First-principles data

PtAg3 (space group Pm-3m, #221), +3% uniaxial strain along [111], other dimensions held
functional: DFT-HSE06
remark: doubtful: differences from other cells or methods may come from unequal k-meshes, smearings or other settings; without LO-TO splitting
highest optical phonon frequency at Γ: 164 cm⁻¹

YInSe3 (space group R3m, #160)
functional: HSE06+D3(BJ)
calculated band gap Eg: 1.56 eV

CrSiTe3 (space group R-3)
functional: HSE06+D3(BJ)
calculated band gap Eg: 0.90 eV
experimental value: band gap = 0.4 eV (layered rhombohedral R-3, single crystal, 300 K, UV-visible absorption)

Zr3V2Zn (space group P4/mmm, #123)
functional: PET-OMAD-S (machine-learned potential)
remark: not the ground state
V/N: 17.7 Å³/atom

SnCoGe (space group F-43m, #216)
functional: DFT-r2SCAN
lattice constant a: 5.891 angstrom
density: 8.132 g cm⁻³
mean NN distance: 2.551 angstrom

K2GeMoN4 (space group I-4)
functional: DFT-r2SCAN
V/N: 16.5 Å³/atom

GaAlS2Se (space group Cm)
functional: rVV10
S-wave velocity of the polycrystalline material: 2.545 km s⁻¹
Debye temperature from elastic constants: 294.3 K

InPO4 (space group I41/amd)
functional: DFT-PBEsol
lowest zone-center optical phonon frequency (negative if imaginary): 100.2 cm⁻¹
one-third of the trace of the high-frequency dielectric tensor: 3.475
mean phonon thermal conductivity κph at a temperature of 300 K: 7.213 W/(m·K)
κ_lat ⊥ c at room temperature: 6.335 W/(m·K)
κph ∥ c at room temperature: 8.970 W/(m·K)
isotropic average of the lattice thermal conductivity tensor at room temperature in the absence of isotopic disorder: 7.223 W/(m·K)